GeSi7 [P-42m], As-on-Ge substitution, under -2.25% of biaxial strain in the (001) plane, 1 in 4
functional: DFT-PBEsol
lattice parameter a: 5.335 angstrom
cell length c: 5.579 angstrom
mean distance between the dopant and its 4 nearest neighbours: 2.405 angstrom
volume change per atom: 0.105 %

LiAg3 [I4/mmm]
functional: DFT-PBEsol
lattice parameter a: 3.987 angstrom
cell length c: 8.040 angstrom

corundum-type indium(III) oxide [R-3c], Sn-on-In substitution, 1 in 12
functional: DFT-PBEsol
lattice parameter a: 5.536 angstrom
cell length c: 14.57 angstrom
mean distance between the dopant and its 6 nearest neighbours: 2.131 angstrom
volume change per atom: 0.808 %

H-lanthanum borate
functional: DFT-PBE
lattice parameter a: 4.201 angstrom
cell length b: 5.122 angstrom
cell length c: 6.436 angstrom
density: 5.000 g cm⁻³
mean nearest-neighbour distance: 1.585 angstrom
conventional unit cell angle β: 108.5 degrees
lab value: a = 6.348, b = 5.084, c = 4.186 Å (diffraction, on the paper's own axes), density 5.06 g/cm³ (high-temperature monoclinic, directly measured density)

Ta2NbWMo2 [Cmm2], Sn substituting for Nb, 1 in 4
functional: DFT-r2SCAN
lattice parameter a: 3.224 angstrom
cell length b: 4.629 angstrom
cell length c: 13.55 angstrom
mean distance between the dopant and its 8 nearest neighbours: 2.831 angstrom
volume change per atom: 0.821 %

NaFe4Sb12 [Im-3], Ni substituting for Fe, 12.5% Ni
functional: DFT-PBEsol
lattice parameter a: 9.069 angstrom
mean distance between the dopant and its 6 nearest neighbours: 2.560 angstrom
volume change per atom: -0.167 %

chalcopyrite cadmium tin arsenide [I-42d], Ga-on-Sn substitution, 1 in 8
functional: DFT-r2SCAN
lattice parameter a: 6.096 angstrom
cell length c: 12.04 angstrom
mean distance between the dopant and its 4 nearest neighbours: 2.473 angstrom
volume change per atom: -1.663 %

BeY3PS4 [P-43m], Si-on-P substitution, 1 in 4
functional: DFT-PBE
lattice parameter a: 5.880 angstrom
mean distance between the dopant and its 10 nearest neighbours: 2.988 angstrom
volume change per atom: 0.399 %

NbWSSe3 [P3m1], As-on-Se substitution (site 3 of 6), 4.17% As
functional: r2SCAN+rVV10
lattice parameter a: 3.353 angstrom
cell length c: 25.62 angstrom
mean distance between the dopant and its 3 nearest neighbours: 2.535 angstrom
volume change per atom: 0.007 %

Cd6SSe5 [R3], Cu-on-Cd substitution (site 1 of 4), 1 in 12
functional: DFT-r2SCAN
lattice parameter a: 7.379 angstrom
cell length c: 20.93 angstrom
mean distance between the dopant and its 4 nearest neighbours: 2.408 angstrom
volume change per atom: -2.871 %

BiInBr6, sheet, under +2.4% of biaxial strain in its plane
functional: DFT-PBEsol
lattice parameter a: 7.176 angstrom
z_max − z_min of the atomic positions: 3.155 angstrom

K2SnTe3 [Cmce]
functional: DFT-PBE
lattice parameter a: 23.38 angstrom
cell length b: 8.783 angstrom
cell length c: 8.827 angstrom
density: 4.249 g cm⁻³
mean nearest-neighbour distance: 3.065 angstrom
separation of the closest pair of atoms: 2.781 angstrom
lab value: a = 23.151, b = 8.628, c = 8.654 Å (170 K, diffraction, on the paper's own axes)

MgZnSiO4 [Imma]
functional: DFT-PBEsol
lattice parameter a: 5.629 angstrom
cell length b: 5.759 angstrom
cell length c: 8.518 angstrom

AlBNP [P3m1]
functional: PBE+D3(BJ)
lattice parameter a: 3.161 angstrom
cell length c: 6.468 angstrom

TiHfCN [R3m], Mo-on-Hf substitution, 1 in 7
functional: DFT-PBE
lattice parameter a: 3.141 angstrom
cell length c: 15.37 angstrom
mean distance between the dopant and its 6 nearest neighbours: 2.244 angstrom
volume change per atom: -1.206 %

CdGePAs [R3m], Si-on-As substitution, 1 in 7
functional: DFT-PBEsol
lattice parameter a: 4.032 angstrom
cell length c: 20.42 angstrom
mean distance between the dopant and its 4 nearest neighbours: 2.474 angstrom
volume change per atom: -1.042 %